First-principles data

With HSE, we obtain for Ca2CdBiAs [Cmc21] a cell volume per atom of 28.9 A^3/atom.

With r2SCAN, of the electrons alone, at long wavelengths, we obtain for CaB3O5F [P21] an index of refraction (n) of 1.577 and an optical anisotropy Δn of 0.106.

Calculations on O3-NaScO2 with HSE yield a cell volume per atom of 11.7 A^3/atom. In experiments on it, the volume is 11.77 Å³/atom (diffraction).

Calculations on AgSbO3 [Fd-3m] with r²SCAN yield a high-frequency dielectric constant ε∞ of 4.25, a wavenumber of the softest optical phonon of -39 cm^-1 and a frequency of the highest optical mode at the Γ point (LO–TO splitting included) of 824 cm^-1.

With r2SCAN+D4, we obtain for claudetite I (As2O3) an E_f of -1.29 eV/atom. In experiments on As2O3 (P21/c), the formation enthalpy is -654.8 kJ/mol (monoclinic (claudetite), 298 K).

With r²SCAN, we obtain for YGaAl [P-6m2] an E_f of -0.66 eV/atom.

Calculations on MgAl6Te2 [P-4m2] with GGA-PBEsol yield a cell volume per atom of 22.2 A^3/atom.

With r²SCAN, we obtain for ZrTc2Ga [Fm-3m] a cell volume per atom of 15.8 A^3/atom.

Calculations on Ni3O4 [Cmmm] with r²SCAN yield a cell volume per atom of 9.8 A^3/atom.

With r²SCAN, we obtain for IrBe2 [I4/mmm] an E_f of -0.57 eV/atom.

With r²SCAN, we obtain for Mg2Al2Se5 [P-3m1] a high-frequency dielectric constant ε∞ of 5.37.

With r2SCAN+rVV10, we obtain for Ba2SbI [P63/mmc] a calculated density of 4.76 g/cc and a cohesive energy per atom of 3.83 eV/atom.

Calculations on TmRu3B2 [P6/mmm] with r2SCAN, at 300 K with vibrations yield an equilibrium volume at room temperature (r2SCAN + phonons) of 13.02 A^3/atom. Experiment gives it a volume of 12.97 Å³/atom (diffraction).

With r2SCAN, of the electrons alone, at long wavelengths, we obtain for scheelite-type SrWO4 an index of refraction (n) of 1.828 and an optical anisotropy Δn of 0.009. When it is measured, the refractive index is 1.8947 (scheelite, single crystal, at 589.3 nm, in the basal plane, minimum deviation prism).

With HSE, we obtain for LiAlSi2S6 [Fdd2] a theoretical band gap of 4.13 eV.

Calculations on Sb2O3 [Pnma] with r2SCAN+rVV10 yield a calculated density of 5.61 g/cc, a signed distance to the hull of all other phases (positive above) of 20 meV/atom and a cohesive energy per atom of 4.26 eV/atom. Measurements on Sb2O3 (phase not stated) find a density of 5.67 g/cm³ (printed as specific gravity) and a cohesive energy of 4.0547 eV per atom (0 K).